Simulation summary

vdW-DF3-opt2 predicts that Cd2BaP2 in I4/mmm has a volume of 24.4 Å³/atom.

optB88-vdW gives Ti6PtAg in Pm-3, no. 200 a volume of 16.3 Å³/atom.

r²SCAN+SOC gives SnGe5Pb2 in R3m a volume of 29.2 Å³/atom.

PBEsol predicts that K2S in Fm-3m, no. 225 (uniaxial strain ε = +3% along [111]) has a volume of 33.4 Å³/atom. Measurements on unstrained K2S (Fm-3m) find a volume of 33.65 Å³/atom (diffraction).

HSE06+D3(BJ) predicts that As4S5 in P21/m (at 2 GPa) has a volume of 21.7 Å³/atom. Measurements on As4S5 (P21/m) at ambient pressure find a volume of 25.17 Å³/atom (diffraction).

optB88-vdW gives Si5C3 in I-42m, no. 121 a volume of 12.9 Å³/atom.

HSE06 predicts that Pb3CdTe4 in Pmmm, no. 47 (+1% isotropic strain within the (001) plane) has a volume of 33.4 Å³/atom.

PET-OMat-S+D3(BJ) (machine-learned potential) predicts that BiInSb2S6 in Cm, no. 8 (at 2 GPa) has a volume of 22.8 Å³/atom.

PET-OMAD-S+D3(BJ) (machine-learned potential) predicts that AlZn3GaSe6 in R3m, no. 160 has a volume of 21.6 Å³/atom.

vdW-DF-cx predicts that HfPdCuSn2 in I-4m2 has a volume of 19.3 Å³/atom.

PET-OMat-S (machine-learned potential) predicts that MgMn2O3 in C2/m, no. 12 (remark: doubtful) has a volume of 10.9 Å³/atom.

optB88-vdW predicts that Ba2CaH6 in Fm-3m, no. 225 has a volume of 16.9 Å³/atom.

HSE06 gives HfTaGaC in P-3m1, no. 164 (-0.5% isotropic strain within the (11-20) plane) a volume of 15.0 Å³/atom.

vdW-DF-cx gives MgAl2GeN4 in I-42m, no. 121 a volume of 11.3 Å³/atom.

HSE06+D3(BJ) gives Hg2Te2Se3S in Cm a volume of 25.3 Å³/atom.

PBEsol predicts that CdCN2 in R-3m (-0.5% biaxial strain in the (0001) plane) has a volume of 12.9 Å³/atom. Measurements on unstrained CdCN2 (R-3m) find a volume of 13.10 Å³/atom (diffraction).

PET-OMat-S (machine-learned potential) gives Mg2Cd4SeTe5 in P3m1, no. 156 a volume of 34.6 Å³/atom.

HISS gives Pd5AgTe in P4/mmm, no. 123 a volume of 17.1 Å³/atom.

PBEsol predicts that Hf2VNbN4 in P3m1, no. 156 has a volume of 10.4 Å³/atom.

SCAN+rVV10 predicts that open-framework Si (Si24) (+0.5% isotropic strain within the (010) plane) has a volume of 21.6 Å³/atom. Measurements on unstrained Si (Fd-3m) find a volume of 20.02 Å³/atom (298 K, diffraction).

r2SCAN gives Cd2Br3Cl3 in C2, no. 5 (at 1.5 GPa) a volume of 28.2 Å³/atom.

PET-OMat-S (machine-learned potential) predicts that InPS4 in I-4, no. 82 (uniaxial strain ε = +0.5% along [001]) has a volume of 26.3 Å³/atom. As measured, unstrained InPS4 (I-4) has a volume of 23.87 Å³/atom (diffraction).

optB88-vdW predicts that AuCu in Pm-3m, no. 221 has a volume of 15.1 Å³/atom. Experiment gives AuCu (P4/mmm) a volume of 14.39 Å³/atom (diffraction).

rev-vdW-DF2 gives Nb4WCN4 in P-6m2 a volume of 10.9 Å³/atom.